{"compound": "silver aluminum telluride (AgAlTe2)", "space_group": "P-4m2, No. 115", "expt.": "AgAlTe2 (I-42d): band gap = 2.3 eV", "method": "HSE06", "calculated smallest direct gap [eV]": 1.433}
{"compound": "MgZn6In", "space_group": "P-6m2", "system": "on the lattice of MgCu6In", "method": "PBEsol", "density of states N(E) averaged over approximately EF ± 0.2 eV [states/eV per atom]": 0.273}